Calculated properties

Calculations on the (11-20) surface of GeSi3 [P3m1] (3.9 Å film, hydrogen-capped) with GGA-PBE yield a conduction band minimum below the vacuum level of 2.69 eV.

With LDA, we obtain for an isolated sheet of BiSbSeTe2 [C2/m] (1 layer thick) a conduction band minimum below the vacuum level of 4.68 eV.

Calculations on the (001) surface of Ca2VN3 [C2/c] (17.2 Å film) with r²SCAN yield a conduction band minimum below the vacuum level of 2.74 eV.

Calculations on the (110) face of AlSb [F-43m] (film 10.9 angstroms in thickness) with GGA-PBEsol yield a conduction band minimum below the vacuum level of 4.42 eV. Experiment gives it an electron affinity of 3.65 eV (single crystal, (110) face, photoelectric threshold minus gap).

Calculations on an isolated sheet of PbF4 [I4/mmm] (layer count 2) with LDA yield a conduction band minimum below the vacuum level of 8.83 eV.

With r²SCAN, we obtain for the (11-20) face of B2NP [R3m] (film 10.1 angstroms in thickness) a conduction band minimum below the vacuum level of 4.68 eV.

Calculations on substitutional P on the S site in a sheet of In6TeSe3S2 (1 out of 6) with GGA-PBEsol (remark: doubtful) yield a conduction band minimum below the vacuum level of 5.64 eV.

With LDA, we obtain for the (11-20) face of Cd2PCl [P3m1] (film 6.4 angstroms in thickness) a conduction band minimum below the vacuum level of 4.65 eV.

With rVV10, we obtain for the (010) face of Si2GeN4 [P2_1/m] (film 7.5 angstroms in thickness) a conduction band minimum below the vacuum level of 5.07 eV.

With r²SCAN, we obtain for the (11-20) face of B3N2P [P3m1] (film 6.9 angstroms in thickness) a conduction band minimum below the vacuum level of 4.44 eV.

Calculations on the (11-20) surface of Al2AsSb [P3m1] (8.4 Å film) with rev-vdW-DF2 yield a conduction band minimum below the vacuum level of 3.83 eV.

With HSE06@PBE, we obtain for the (11-20) face of ordered In0.5Al0.5Sb [P3m1] (film 6.7 angstroms in thickness) a conduction band minimum below the vacuum level of 4.26 eV.

With RPBE, we obtain for a sheet of Hf2SnS3O3 (remark: doubtful) a conduction band minimum below the vacuum level of 4.35 eV.

With r²SCAN, we obtain for the (10-10) face of AlInO3 [P6_3/mmc] (film 5.6 angstroms in thickness) a conduction band minimum below the vacuum level of 4.09 eV.

Calculations on an isolated sheet of HfSe2 with GGA-PBE yield a conduction band minimum below the vacuum level of 4.94 eV.

Calculations on an isolated sheet of SnSSe [P3m1] (layer count 4) with LAK (remark: doubtful) yield a conduction band minimum below the vacuum level of 5.43 eV.

With rVV10, we obtain for an isolated sheet of AuHO2 [Pmn2_1] (layer count 5) (remark: doubtful) a conduction band minimum below the vacuum level of 5.44 eV.

Calculations on the (11-20) surface of Ga3In2Sb5 [R3m] (6.7 Å film) with LDA yield a conduction band minimum below the vacuum level of 4.65 eV.

With optB88-vdW, we obtain for the (100) face of Na6PbO5 [I4mm] (film 7.8 angstroms in thickness) a conduction band minimum below the vacuum level of 3.78 eV.

Calculations on the (110) face of cubic InN (film 3.5 angstroms in thickness) with revTPSS yield a conduction band minimum below the vacuum level of 4.20 eV. Experiment gives InN (P63mc) an electron affinity of 5.8 eV (approximate value).

With r2SCAN+rVV10, we obtain for substitutional Zr on the Bi site (site 2 of 2) in a sheet of Bi2InSbS2Te4 (1 out of 4) (remark: doubtful) a conduction band minimum below the vacuum level of 4.85 eV.

With GGA-PBEsol, we obtain for the (11-20) face of NaSnN [P6_3mc] (film 6.6 angstroms in thickness) a conduction band minimum below the vacuum level of 2.65 eV.

With GGA-PBE, we obtain for the (110) face of orthorhombic tridymite (SiO2) [C222_1] (film 4.4 angstroms in thickness) a conduction band minimum below the vacuum level of 2.20 eV. Measurements on SiO2 (amorphous) find an electron affinity of 0.9 eV (298 K).

With GGA-PBE, we obtain for the (10-10) surface of GaAl5N6 [P31m] (4.7 Å film) a conduction band minimum below the vacuum level of 3.50 eV.

With HSE06@PBE, we obtain for the (110) face of B1 NaBr (film 8.4 angstroms in thickness) a conduction band minimum below the vacuum level of 2.07 eV. When NaBr (Fm-3m) is measured, the electron affinity is 0.4 eV (experimental parameter quoted from the review by Poole et al.).

Calculations on the (0001) face of ilmenite-type LiNbO3 (film 9.2 angstroms in thickness) with LDA yield a conduction band minimum below the vacuum level of 3.00 eV. As measured, LiNbO3 (R3c) has an electron affinity of 1.5 eV.

With HSE06@PBE, we obtain for the (10-10) face of ordered Hg0.5Cd0.5S [P6_3mc] (film 3.6 angstroms in thickness) a conduction band minimum below the vacuum level of 3.96 eV.

With GGA-PBE, we obtain for the (001) surface of ZnAs [Pbca] (11.5 Å film) a conduction band minimum below the vacuum level of 4.10 eV.

With GGA-PBEsol, we obtain for the (100) face of ordered Na0.5Li0.5C [Imm2] (film 6.1 angstroms in thickness) a conduction band minimum below the vacuum level of 1.73 eV.

Calculations on the (110) face of zinc-blende CdS [F-43m] (film 18.8 angstroms in thickness) with LDA yield a conduction band minimum below the vacuum level of 5.05 eV. In the lab, CdS (P63mc) shows an electron affinity of 4.8 eV (single crystal, photoemission).

Calculations on a sheet of Bi2Sb2TeSe5 with PBE+D3(BJ) (remark: doubtful) yield a conduction band minimum below the vacuum level of 5.19 eV.

Calculations on an isolated sheet of In4TeSSe2 [Cm] (layer count 2) with r2SCAN+rVV10 (remark: doubtful) yield a conduction band minimum below the vacuum level of 4.72 eV.